Computed values

compound; space group; case; method; result; experimental value
orthorhombic ordered CuCl0.5Br0.5; Amm2; -; DFT-PBEsol; "density 5.896 g/cm³; mean distance to the nearest neighbour 2.507 Å; lattice constant a 3.457 Å; lattice constant b 3.504 Å; lattice constant c 11.28 Å; mean distance from the Cu site to its first shell of neighbours 2.704 Å"; -
trigonal TaNbMoP3; P3m1; (0001) in-plane biaxial strain of +2%, no out-of-plane cell relaxation; PET-MAD-S 1.6 (machine-learned potential); "energy relative to the unstrained cell 13.83 meV/atom; mean in-plane stress, positive in tension 7.024 GPa"; -
AuH; P63mc; -; rSCAN; theoretical band gap 0.00 eV; -
orthorhombic CdZn3S2Se2; Cmm2; -; PBEsol+D3; mean electron mass 0.13 m_e; -
monoclinic Cd4S2SeTe; Cm; +3% uniaxial deformation along [010]; SevenNet-0 (machine-learned potential); volume 29.7 Å³/atom; -
As2Se3; C2/m; +2% uniaxial strain along [001]; PBE+D3(BJ); volume 23.1 Å³/atom; unstrained As2Se3 (C2/m): volume 23.13 Å³/atom (diffraction)
trigonal KInBr2; P-3m1; -; DFT-r2SCAN; mean electron mass 0.41 m_e; -
PbBi2Se4; -; ultrathin sheet; DFT-r2SCAN; "lattice constant a 4.208 Å; mean distance to the nearest neighbour 2.946 Å; height between the outermost atoms 10.60 Å; shortest distance from Pb to its first shell of neighbours 3.059 Å; longest distance from Pb to its first shell of neighbours 3.059 Å"; -